Computed values

crystal, symmetry, case, expt., functional, remark, result
Zn2HgSe2Te, Cm, +1.5% shear strain between [100] and [010], -, SOGGA, -, strain energy 0.328 meV atom⁻¹; σ_shear 0.290 GPa
monoclinic ZnSrSO5, "C2/c, monoclinic", -, -, DFT-r2SCAN, -, electron effective mass 0.37 m_0
orthorhombic RuV3, "Cmcm, orthorhombic", -, -, r²SCAN+rVV10, -, enthalpy of formation -0.3 eV/atom
cubic MoWAl2, "Fm-3m, cubic", -, -, EAM (force field), doubtful: the cell is unstable against strain in DFT, longitudinal wave velocity of the polycrystalline aggregate 5.404 km s⁻¹; v_t (polycrystal) 2.553 km s⁻¹; Θ_D (elastic) 337.4 K
RbNaAg2Se2, P-3m1, -, -, DFT-HSE06, -, average volume per atom 26 A^3/atom
rhombohedral magnesium telluride, "R3m, rhombohedral", at 1.5 GPa, -, DFT-PBEsol, -, "min. optical phonon freq. at Γ (imag. as negative) 29.75 cm^-1; directionally averaged lattice thermal conductivity κ_L at 300 K 5.083 W/(m·K); κ_L (⊥ c, 300 K) 5.207 W/(m·K); κ_L,c(300 K) 4.836 W/(m·K); mean κ_lat of the monoisotopic crystal at T = 300 K 5.209 W/(m·K)"
rhombohedral SnPbTe2, "R3m, rhombohedral", -1.2% uniaxial strain along [1-100], "unstrained Pb0.5Sn0.5Te (alloy, cubic rocksalt, Fm-3m): highest zone-centre phonon = 29.04 cm⁻¹ (5 K, inelastic neutron scattering)", DFT-r2SCAN, without LO-TO splitting, maximum zone-center phonon frequency (no LO-TO splitting) 140 cm^-1
trigonal ZnCa2O3, "P-3m1, trigonal", -, -, PBEsol+D3, -, average volume per atom 12 A^3/atom
Zr3Pd4Bi2As2, I-42m, -, -, DFT-PBEsol, doubtful: the gap is so narrow that the bands may be inverted, harmonic average of the effective mass of holes over crystal directions 1.024 m_0
monoclinic GaIn2N3, "Pm, monoclinic", -, -, DFT-HSE06, -, average volume per atom 14 A^3/atom
monoclinic Pt3S2O2Te2, "Cm, monoclinic", -, -, DFT-HSE06, doubtful: it relaxed to a cell whose proportions differ from the given one's by over 8%, enthalpy of formation -0.3 eV/atom
tetragonal SnHfO4, "P-421m, tetragonal", -, -, PET-OMat-S+D3(BJ) (machine-learned potential), -, average volume per atom 13 A^3/atom
tetragonal Al2Sr3Se6, "I4/mmm, tetragonal", -, -, DFT-PBEsol, -, average volume per atom 26 A^3/atom
hexagonal ScRbS2, "P63/mmc, hexagonal", on the lattice of CsScS2, -, r²SCANh, -, calculated min. direct gap 3.349 eV
D019 WCo3, P63/mmc, -1% biaxial strain in the (0001) plane, -, DFT-HSE06, doubtful; without LO-TO splitting, maximum zone-center phonon frequency (no LO-TO splitting) 340 cm^-1
Ti2ZnGa3, R-3m, -, -, PET-MAD-S 1.6 (machine-learned potential), -, G_Hill 73.06 GPa; VRH Young's modulus 177.3 GPa; elastic stiffness constant C11 192.0 GPa; elastic stiffness constant C12 53.60 GPa; elastic stiffness constant C13 54.34 GPa; elastic stiffness constant C33 223.0 GPa
trigonal Au2LaSrP2, "P-3m1, trigonal", -2.4% uniaxial strain along [11-20], -, DFT-HSE06, -, calculated energy band gap 0.0 eV
orthorhombic BeRbCl3, "Cmc21, orthorhombic", -, -, HISS, -, calculated min. direct gap 7.495 eV
rhombohedral As2S2Te, "R3m, rhombohedral", on the lattice of Sb2S2Te, -, r²SCAN+rVV10, -, min. optical phonon freq. at Γ (imag. as negative) -143.6 cm^-1
monoclinic TlCaSbBr2Cl4, "C2, monoclinic", -, -, DFT-r2SCAN, -, a-axis lattice constant 7.209 Å; b lattice parameter 12.27 Å; c 6.950 Å; volumetric mass density 3.611 g/cm³; average nearest-neighbor distance 2.769 Å; conventional unit cell angle β 92.05 °
Ti3NbNi2, Fmm2, -, -, DFT-r2SCAN, -, volumetric mass density 6.605 g/cm³; average nearest-neighbor distance 2.528 Å; a-axis lattice constant 4.882 Å; b lattice parameter 8.943 Å; c 8.152 Å; ⟨d⟩ from the Ti site to its 15 NNs 2.941 Å
trigonal Ga2Al2SrBaO8, "P-3, trigonal", -, -, MACE-MPA-0 (machine-learned potential), -, bulk modulus B_0 90 GPa
chalcopyrite ZnSiSb2, -, -0.5% biaxial strain in the (100) plane, -, DD-RSH-CAM, -, calculated energy band gap 1.1 eV
trigonal ZnHgMg2S4, "P3m1, trigonal", -, -, DFT-r2SCAN, -, calculated energy band gap 1.6 eV